Computed values

FeRuTaTc (F-43m) / DFT-r2SCAN / net magnetic moment μ: 1.03 Bohr magnetons per atom
Li2WO4 (P2/c) / DFT-r2SCAN / net magnetic moment μ: 0.00 Bohr magnetons per atom
CaNi3Zn2 (P6/mmm) / DFT-PBEsol / 300 K nanowire resistivity for a square cross section 8 nm on a side: 9.4 μΩ-cm
ZrWMoO8 (P3m1) / DFT-HSE06 / calculated smallest valence-to-conduction band separation at the same k-point: 4.80 eV
PoSnTh2 (R-3m) / r2SCAN with the coupling to phonons / r2SCAN Sommerfeld coefficient: 6.66 mJ/(mol K²)
FKO2Ti (Pmma) / r2SCAN+rVV10 / volumetric mass density: 3.77 g/cm^3 / formation energy ΔE_cp relative to the most competing phases: 9 meV atom⁻¹ / atomisation energy per atom: 5.72 eV/atom; vs lab value: FKO2Ti (cubic perovskite, Pm-3m): density = 3.68 g/cm³ (X-ray density)
MgH2 (C2/m) / DFT-HSE06 / calculated smallest valence-to-conduction band separation at the same k-point: 5.57 eV / volumetric mass density: 1.01 g/cm^3; vs lab value: MgH2 (tetragonal, P42/mnm): density = 1.45 g/cm³ (298 K)
1T-Lu2CCl2 (P-3m1) / DFT-HSE06 / calculated bandgap: 1.67 eV
Ba4Br3Cl3O (P6_3mc) / r2SCAN+rVV10, for one domain at 0 K / unsigned longitudinal piezoelectric modulus d in the c direction: 24.2 pC/N
Hg3TaF6 (P-31m) / r2SCAN+rVV10 / net magnetic moment μ: 0.00 Bohr magnetons per atom
GeHLaSc (I4/mmm) / DFT-PBEsol / net magnetic moment μ: 0.00 Bohr magnetons per atom
RbICl2 (rubidium dichloroiodide) (P2_1/c) / r2SCAN+rVV10, averaged at 300 K / average hole effective mass: 2.38 mₑ
LuSbTe (P4/nmm) / DFT-r2SCAN / ΔE_f: -1.10 eV/atom
AuBaPb3 (P4/nmm) / DFT-r2SCAN / ΔE_f: -0.45 eV/atom
YB3O6 (P-6m2) / DFT-r2SCAN / volumetric mass density: 2.28 g/cm^3 / formation energy ΔE_cp relative to the most competing phases: 97 meV atom⁻¹ / atomisation energy per atom: 6.84 eV/atom
O5Sr3 (C2/m) / DFT-r2SCAN / ΔE_f: -2.29 eV/atom
LiGaSe2 (LGSe) (I-42d) / r2SCAN+rVV10 / volume per atom: 23.0 Å³ per atom; vs lab value: LiGaSe2 (Pna21): volume = 22.98 Å³/atom (diffraction)
Al2Li3Rh (Amm2) / DFT-r2SCAN / ΔE_f: -0.37 eV/atom
TiOF2 (titanium oxyfluoride) (P1) / DFT-r2SCAN / volume per atom: 13.9 Å³ per atom
TiH (titanium monohydride) (Fm-3m) / DFT-PBEsol / volume per atom: 8.9 Å³ per atom
CaSiO3 (calcium metasilicate) (Cmcm) / DFT-HSE06 / calculated bandgap: 6.46 eV
Cs3AgAuI5 (Pnma) / r2SCAN+rVV10 / net magnetic moment μ: 0.00 Bohr magnetons per atom
AgSeF5 (Fmm2) / rev-vdW-DF2 / net magnetic moment μ: 0.00 Bohr magnetons per atom
LiNaO4W (Cmcm) / DFT-r2SCAN / ΔE_f: -2.30 eV/atom
Ba2Bi3K2Na (I-42m) / DFT-HSE06 / calculated smallest valence-to-conduction band separation at the same k-point: 0.06 eV
BaNaO6Si2 (Fm-3m) / DFT-r2SCAN / volume per atom: 9.9 Å³ per atom
GaNaS2 (I4/mcm), ion: Na, by: vacancy, directions: 1 / a learned potential (on structures that it relaxed and DFT didn't) / MLIP energy barrier for sodium migration via the vacancy mechanism: 0.01 eV
CsCu3S3 (P-62m) / r2SCAN+rVV10 / volumetric mass density: 3.20 g/cm^3 / formation energy ΔE_cp relative to the most competing phases: 181 meV atom⁻¹ / atomisation energy per atom: 3.64 eV/atom / DOS at E_F: 0.48 per eV per atom
PSe3Y4 (I4/mmm) / phonons alone in r2SCAN, at 300 K / electron λ_mfp (300 K, r2SCAN): 7.4 nm
Ga12Rb2Se13 (P-6) / DFT-HSE06 / calculated bandgap: 2.57 eV
rhombohedral cesium lead fluoride / DFT-r2SCAN / volume per atom: 22.1 Å³ per atom; vs lab value: volume = 21.84 Å³/atom (diffraction)
Cs2Au2P2S6 (C2/m) / r2SCAN+rVV10 / effective mass of electrons: 0.39 mₑ